At the DFT (r2SCAN) level, NaLiTeSe in P3m1 ((2,2) superlattice) shows a volume of 26.0 Å³ per atom.
At the r²SCAN+D3(BJ) level, In3GaTeSeS2 in P3m1 ((3,3) superlattice) shows a density of 5.036 g/cm³, a mean distance to the nearest neighbour of 2.589 Å, a lattice constant a of 3.960 Å, a lattice constant c of 49.89 Å, a mean distance from Se to its 3 nearest neighbours of 2.591 Å and a mean distance from Te to its 3 nearest neighbours of 2.678 Å.
At the optB86b-vdW level, CdZn3SeSTe2 in P3m1 (3 + 3 superlattice) shows a volume of 26.4 Å³ per atom.
At the DFT (PBEsol) level, Cs2Cd2Br3Cl3 in R-3m (1 + 1 superlattice) shows a bulk modulus of 32 GPa.
At the PET-MAD-S 1.6 (machine-learned potential) level, Zr2MoWN4 in P-6m2 ((1,1) superlattice) shows a volume of 12.8 Å³ per atom.
At the optB88-vdW level, PtNiGe2 in Pmn2_1 shows an energy of formation of -0.27 eV per atom.
According to DFT-LDA, a two-dimensional crystal of WSTe (parallel bilayer, S-on-Te stacking) has a binding energy of the two layers of 0.169 J/m².
According to RPBE, anatase TiO2 in I41/amd has a volume of 12.0 Å³ per atom. As measured, it has a volume of 11.36 Å³/atom (diffraction).